Simulation summary

DD-r²SCANH with spin-orbit coupling run on LiSrCuGeSe₄ (I4̄) finished: computed E_g = 1.75 eV
r2SCAN run on Nd₂ZrVO₆ (P2₁/c) finished: volume per atom = 13.1 Å³ per atom
r2SCAN run on GaTi₂SiN₅ (P2₁/c) finished: E_f = -1.24 eV atom⁻¹
HSE06 run on LiBe2AlO4 (R-3m) finished: computed E_g = 9.01 eV
r2SCAN run on Cu₂SiS₃ (Imm2) finished: shear modulus G = 38 GPa, Young's modulus of elasticity = 101 GPa
r2SCAN run on ErNi₂Al₅ (Immm) finished: crystal density = 5.48 g/cm^3, energy relative to competing phases = 25 meV per atom, electronic density of states at the Fermi level N(E_F) = 0.27 per eV per atom
r2SCAN run on ordered Sr₃Zr₀.₅Ti₁.₅TcO₉ (C2/m), bands: r2scan finished: frontier d-band width W = 1.09 eV, maximum hopping amplitude t_max of the frontier d bands = 0.190 eV, frontier d-level spread = 0.06 eV
r²SCAN+rVV10 run on Hg3O2(TeO3) (P63mc) finished: volume per atom = 16.3 Å³ per atom
r2SCAN run on BaY2WTe6 (P-3m1) finished: crystal density = 6.40 g/cm^3, energy relative to competing phases = 348 meV per atom, atomization energy per atom = 4.17 eV atom⁻¹, electronic density of states at the Fermi level N(E_F) = 0.18 per eV per atom
HSE06+D3 run on Cu(OH)Br (P21/c) finished: E_f = -0.72 eV atom⁻¹
r2SCAN run on Mn₃AlC (Pm3̄m), (310) surface plane finished: work function φ = 4.19 eV
r²SCAN+rVV10 run on NiVTeS₃ (P3m1) finished: computed E_g = 0.00 eV
r2SCAN run on Si₃B₂₂C₄ (Cm) finished: shear modulus G = 190 GPa, Young's modulus of elasticity = 440 GPa
r²SCAN+rVV10 run on rhombohedral antimony telluride (R3̄m) finished: bulk modulus B_0 = 31 GPa; vs lab value: bulk modulus 40 GPa (equation of state with B' = 4.0)
r²SCAN+rVV10 run on Mg₂O(CN₂) (P4/mmm) finished: volume per atom = 12.7 Å³ per atom
r2SCAN run on CaCuAs (P63/mmc) finished: volume per atom = 19.8 Å³ per atom